Q: What does PBEsol give for MoSi (P213, cubic)?
A: The atomic volume is 14 Å3/atom.

Task: estimate the PET-OMAD-S+D3(BJ) (machine-learned potential) result for In2AsSb (P3m1, trigonal).
Answer: atomic volume 30 Å3/atom

Q: What does MACE-MPA-0 (machine-learned potential) give for Rh2O3(II)-type In2O3?
A: The atomic volume is 13 Å3/atom.
In the lab, In2O3 (R-3c) shows a volume of 12.61 Å³/atom (diffraction).

Task: estimate the PBEsol result for TiYGe (P4/nmm, tetragonal).
Answer: atomic volume 20 Å3/atom
Measurements on it find a volume of 20.85 Å³/atom (diffraction).

Task: estimate the AM05 result for Pt6NiCoSi8 (Cm, monoclinic).
Answer: atomic volume 14 Å3/atom

Task: estimate the PBEsol result for corundum-type Ga2O3.
Answer: atomic volume 10 Å3/atom
In experiments on Ga2O3 (C2/m), the volume is 10.44 Å³/atom (273 K, diffraction).

Q: What does LDA give for In2SeS (C2/m, monoclinic)?
A: The atomic volume is 23 Å3/atom.

Task: estimate the PBE result for Cu3NbSe3S (R3m).
Answer: atomic volume 23 Å3/atom

Q: What does rev-vdW-DF2 give for O1-NiO2?
A: The atomic volume is 10 Å3/atom.

Task: estimate the PET-MAD-S 1.6 (machine-learned potential) result for FeSi-type BeAu.
Answer: atomic volume 13 Å3/atom
In experiments on it, the volume is 12.71 Å³/atom (diffraction).

Q: What does PET-MAD-S 1.6 (machine-learned potential) give for CuAgNa2I4 (P-42m, tetragonal)?
A: The atomic volume is 37 Å3/atom.

Task: estimate the CHGNet 0.3.0+D3(BJ) (machine-learned potential) result for 2H-PbI2 (remark: doubtful: it relaxed to a cell whose proportions differ from the given one's by over 8%).
Answer: atomic volume 42 Å3/atom
In experiments on PbI2 (P-3m1), the volume is 41.79 Å³/atom (diffraction).

Task: estimate the r²SCAN+D4 result for AuCa2N (Cmcm, orthorhombic).
Answer: atomic volume 19 Å3/atom
Experiment gives AuCa2N (Cmcm) a volume of 19.89 Å³/atom (diffraction).

Task: estimate the PBEsol result for In3PSb2 (Imm2, orthorhombic).
Answer: atomic volume 31 Å3/atom

Task: estimate the LDA result for zincblende AlP (F-43m, cubic).
Answer: atomic volume 20 Å3/atom

Task: estimate the PBE result for PNbO4 (Cmmm, orthorhombic).
Answer: atomic volume 10 Å3/atom